First-principles data

Au3NbS3Te (R3m) / GGA-PBEsol / bulk modulus 40 GPa
PbLa$_{2}$SnO$_{6}$ (R3) / GGA-PBEsol / average electron effective mass 1.58 m₀
Cs3F2Br (P-3m1) / SevenNet-0+D3(BJ) (machine-learned potential) / lowest zone-center optical phonon frequency (negative if imaginary) 36.81 cm-1
SrCu$_{2}$Al (R-3m) / vdW-DF2 (remark: without LO-TO splitting) / top zone-centre optical mode 275 cm-1
Hg$_{6}$MgS$_{2}$Se$_{5}$ (R3m) / GGA-PBEsol (remark: without LO-TO splitting) / top zone-centre optical mode 289 cm-1
Pd$_{2}$B (Pnnm), -1.2% biaxial strain in the (100) plane / DFT-LDA / density of states within about 0.2 eV of the Fermi energy 0.274 states/eV per atom
V$_{3}$C$_{2}$Si (P6$_{3}$/mmc) / r²SCAN / density of states within about 0.4 eV of the Fermi energy 0.673 states/eV per atom
Mg2SnO4 (Pbam) / GGA-PBEsol / calculated energy band gap 2.91 eV
NbCo5 (P-62m), on the lattice of MnCo5 / r²SCAN (remark: doubtful; without LO-TO splitting) / top zone-centre optical mode 275 cm-1
Sr4BaS5 (I4/mmm) / GGA-PBEsol / lowest zone-center optical phonon frequency (negative if imaginary) 46.41 cm-1 / average ε$_{∞}$ 4.884 / orientationally averaged refractive index in the long-wavelength limit 2.210 / Δn (n$_{e}$ − n$_{o}$) -0.002
Li$_{2}$MnSnSe$_{4}$ (I-4), -3% biaxial strain in the (001) plane / RS-DDH / maximum spin magnetic moment on a single atom 4.501 μB
Pt$_{2}$CuGa$_{2}$ (P-3m1) / TM (remark: doubtful: the cell isn't fully relaxed) / density of states within about 0.2 eV of the Fermi energy 0.390 states/eV per atom
Zn$_{3}$Si (Pmm2) / mBEEF / density of states within about 0.2 eV of the Fermi energy 0.282 states/eV per atom / average Fermi velocity 12.43 10⁵ m/s
Cd$_{2}$HgSnS$_{4}$ (Pmm2) / GGA-PBEsol (remark: doubtful) / average electron effective mass 0.44 m₀
Sr$_{4}$Cd (Pm-3m) / GGA-PBEsol / lowest zone-center optical phonon frequency (negative if imaginary) 21.52 cm-1 / EPC constant λ 0.536 / conduction-electron mean free path at 300 K 4.333 nm
MgZrNi$_{2}$ (Fm-3m), +1.5% shear strain between [001] and [110] / HSE / density of states within about 0.2 eV of the Fermi energy 0.535 states/eV per atom / average Fermi velocity 6.197 10⁵ m/s / total energy per atom referenced to zero strain 0.564 meV atom⁻¹ / shearing stress (τ) 0.854 GPa
SrCaSbI (R3m) / r²SCAN / average electron effective mass 0.41 m₀
Ba2LaTaO6 (C2/m), at 5 GPa / HSE (remark: without LO-TO splitting) / top zone-centre optical mode 822 cm-1
Nb2IrZn (P4/mmm) / SevenNet-0 (machine-learned potential) (remark: doubtful: it relaxed to a cell whose proportions differ from the given one's by over 8%) / volume per atom 16.5 A^3/atom
MgPb2Sn2S5 (Imm2) / r²SCAN / calculated energy band gap 0.21 eV
WO3 (Pm-3m), +6.75% shear strain between [001] and [110] / CHGNet 0.3.0 (machine-learned potential) / total energy per atom referenced to zero strain 9.716 meV atom⁻¹ / shearing stress (τ) 3.123 GPa
Fe$_{2}$CrCSn (P4/mmm), +3% uniaxial strain along [001] / r²SCAN / length of lattice vector a 3.896 Å / c 4.183 Å / ρ$_{calc}$ 7.701 g/cm3 / mean distance to the closest neighbouring atom 2.138 Å / minimum first-shell coordination distance d$_{min}$ of Fe 1.948 Å / first-shell Fe bond distance (max.) 1.948 Å
Hf$_{2}$S$_{2}$SeTe (P3m1) / r2SCAN+D3(BJ) / density of states within about 0.2 eV of the Fermi energy 0.206 states/eV per atom
PtAu$_{2}$ (P-3m1) / HISS+SOC / density of states within about 0.2 eV of the Fermi energy 0.311 states/eV per atom / average Fermi velocity 10.19 10⁵ m/s
ZrCrAu$_{8}$ (P4/m) / GGA-PBEsol / bulk modulus 168 GPa
In$_{5}$AlSb$_{6}$ (P3m1) / HISS / calculated energy band gap 0.99 eV
Sr$_{2}$GaNbO$_{6}$ (I4/m) / GGA-PBEsol (remark: without LO-TO splitting) / top zone-centre optical mode 817 cm-1
ZrTi$_{3}$B$_{4}$ (Pmm2) / PET-OMat-S (machine-learned potential) / heat of formation -0.77 eV/atom
platinum monoboride (PtB) (I4/mmm) / HISS+SOC / volume per atom 13.4 A^3/atom [experiment: PtB (P63/mmc): volume = 9.91 Å³/atom (diffraction)]
HfZrTiS6 (Cm), +2.4% [010] uniaxial strain, lateral dimensions fixed / r2SCAN+D3(BJ) / total energy per atom referenced to zero strain 5.501 meV atom⁻¹ / uniaxial stress (tension positive) 3.358 GPa
Y$_{2}$LuGaN (P4/mmm) / PET-MAD-S 1.6 (machine-learned potential) / heat of formation -1.15 eV/atom
full-Heusler MnCo$_{2}$Al, +0.8% biaxial strain in the (001) plane / HSE / calculated energy band gap 0.00 eV